Simulation summary

[DFT (PBEsol)] barium manganese phosphide (BaMn2P2) [#139]: total magnetic moment per atom = 0.5 Bohr magnetons per atom
[HSE06 with spin-orbit coupling] tetragonal BiOCl [#129], based on the r²SCAN-rVV10 crystal structure: theoretical electronic band gap = 3.2 eV [measured: band gap 3.2 eV (approximate value)]
[revPBE+D3] monoclinic WO3 [P21/c] (remark: D3 may have made this false): E_f = -2.0 eV atom⁻¹ [measured: formation enthalpy -842.7 kJ/mol (monoclinic, 298 K)]
[optB88-vdW] potassium copper thorium sulfide (K3Cu3Th2S7) [#63]: cell volume per atom = 23 A^3/atom [measured: K3Cu3Th2S7 (Pbcn): volume 23.32 Å³/atom (273 K, diffraction)]
[HSEsol] nickel tungsten oxide (NiWO4) [#13] (remark: in its own antiferromagnetic order): total magnetic moment per atom = 0.0 Bohr magnetons per atom
[LAK] rock-salt TbN: a = 4.967 angstrom [measured: a = 4.92 Å]
[r2SCAN meta-GGA] monoclinic NaSbS2 [C2/c]: E_f = -0.8 eV atom⁻¹
[rev-vdW-DF2] copper fluoride (CuF) [#216]: cell volume per atom = 14 A^3/atom
[OFR2] CoP [Pnma]: second-order elastic constant C33 = 340 GPa, second-order elastic constant C44 = 120 GPa, second-order elastic constant C66 = 121 GPa
[PBE+U] zinc tungsten oxide (ZnWO4) [#13]: theoretical electronic band gap = 3.1 eV
[r²SCAN+D3] half-Heusler CoZrSb: second-order elastic constant C33 = 305 GPa, second-order elastic constant C44 = 75.8 GPa, second-order elastic constant C66 = 75.8 GPa
[r²SCAN0] cryolite-type YK3F6 [#14] (remark: without LO-TO splitting): highest-frequency Γ mode without LO–TO splitting = 473 cm^-1
[r²SCAN0] cesium terbium cadmium selenide (CsTbCdSe3) [#63]: cell volume per atom = 32 A^3/atom [measured: volume 31.23 Å³/atom (153 K, diffraction)]
[DFT (PBE)] AuI [P42/ncm]: a = 4.607 angstrom, unit cell dimension c = 14.729 angstrom [measured: a = 4.36 Å (AuI type, tetragonal)]
[HSE06, corrected for spin-orbit coupling] R-phase FeBiO3: E_f = -1.3 eV atom⁻¹
[DFT (PBEsol)] chalcopyrite ZnSiAs2 (remark: of the electrons alone, at long wavelengths): refractive index n = 3.61, birefringence = 0.0454 [measured: refractive index 3.1 (experimental value quoted from a compilation)]
[DFT-LDA] A15 GaMo3: E_f = -0.2 eV atom⁻¹ [measured: formation enthalpy -66.4 kJ/mol (powder, high-temperature direct synthesis calorimetry)]
[MS2] MnSiO3 clinopyroxene: spin magnetic moment of Mn = 4.14 μB
[revPBE] Sc2Cu2Sr3O5S2 [#139]: cell volume per atom = 16 A^3/atom [measured: volume 15.42 Å³/atom (diffraction)]
[DFT (PBEsol)] PrPt intermetallic [#62]: E_f = -1.0 eV atom⁻¹ [measured: PrPt (Cmcm): formation enthalpy -206.9 kJ/mol (298 K, high temperature calorimetry)]
[DFT (PBE)] ScSI [#59]: unit cell dimension c = 10.067 angstrom
[rVV10] HoPt3 intermetallic [#221]: cell volume per atom = 18 A^3/atom [measured: volume 16.78 Å³/atom (diffraction)]
[HSEsol] alpha-Cr2O3: a = 4.905 angstrom, unit cell dimension c = 13.489 angstrom [measured: a = 4.961 Å (corundum, 298 K)]
[DFT (PBE)] rutile SnO2 [#136]: top Γ-point phonon frequency ν_max with the long-range dipole-dipole (LO-TO) correction = 706 cm^-1